formula & space group & system & theory & remark & result & experimental value \\
\hline
Al$_2$CaHfO$_6$ & Imm2, orthorhombic & at 12 GPa & WC & - & computed smallest valence-to-conduction band gap at the same k-point 4.105 eV & - \\
IPTi & P3m1, trigonal & - & vdW-DF2 & - & formation energy -0.86 eV per atom & - \\
ordered InP$_{0.25}$As$_{0.75}$ & Pmm2, orthorhombic & +2.4% biaxial strain in the (001) plane & vdW-DF-cx & - & average volume per atom 28.9 Å3/atom & - \\
AlNbO$_8$TaY & P2, monoclinic & -1% uniaxial strain along [010] & DFT-PBE & - & average volume per atom 11.7 Å3/atom & - \\
AlBiO$_3$ & R3m, rhombohedral & +1.5% biaxial strain in the (0001) plane, other dimensions held & HSE06@PBE & - & computed E$_{gap}$ 4.02 eV & - \\
Hf2Sn2TeS3Se4 & - & sheet & DFT-PBE & - & valence band maximum below the vacuum level 5.86 eV & - \\
ordered CuMnP$_{0.25}$As$_{0.75}$ & Amm2, orthorhombic & +2% biaxial strain in the (001) plane, other dimensions held & DFT-PBEsol & not the ground state & net magnetization 1.02 μB/atom & - \\
HfN$_4$Nb$_2$Ta & P3m1, trigonal & P3m1 order with 10% unlike pairs & DFT-PBEsol & doubtful: it includes the strain energy of another functional's geometry & ΔE relative to the P$\bar{6}$m2 ordered structure (40% unlike pairs) 2.665 meV atom⁻¹ & - \\
HgLi$_3$ & Fm$\bar{3}$m, cubic & - & MS2 & without LO-TO splitting & ω$_{max}$(Γ) 362 cm-1 & - \\
stannite Cu$_2$GeS$_4$Zn & I$\bar{4}$2m, tetragonal & - & DFT-PBEsol & - & elastic tensor component C$_{13}$ 71.09 GPa; elastic tensor component C$_{33}$ 115.6 GPa; elastic tensor component C$_{44}$ 50.30 GPa & - \\
KMgSb & P4/nmm, tetragonal & -3% biaxial strain in the (001) plane & PET-MAD-S 1.6 (machine-learned potential) & - & average volume per atom 30.5 Å3/atom & unstrained KMgSb (P4/nmm): volume 31.65 Å³/atom (diffraction) \\
ZnGeN2 & Ima2 & - & PET-MAD-S 1.6 (machine-learned potential) & - & lowest optical phonon frequency at Γ (imaginary shown as negative) -185.3 cm-1 & - \\
I$_2$Te & P4$_2$/mnm, tetragonal & - & r2SCAN+D3(BJ) & - & computed E$_{gap}$ 0.91 eV & - \\
GeSi7C8 & R3m & +1.6% biaxial strain in the (0001) plane & DFT-r2SCAN & - & m$_e$* 0.44 m_e & - \\
F$_2$Na$_5$P & P4/mmm, tetragonal & at 3 GPa & r2SCAN+D3(BJ) & doubtful & density of states N(E) averaged over approximately E$_F$ ± 0.2 eV 0.056 states/eV per atom & - \\
Ag$_3$AuCu$_2$Sn$_2$ & Amm2, orthorhombic & -1.5% biaxial strain in the (001) plane & DFT-PBE & - & density of states N(E) averaged over approximately E$_F$ ± 0.2 eV 0.262 states/eV per atom; mean in-plane stress σ$_∥$ (positive = tensile) -1.086 GPa & - \\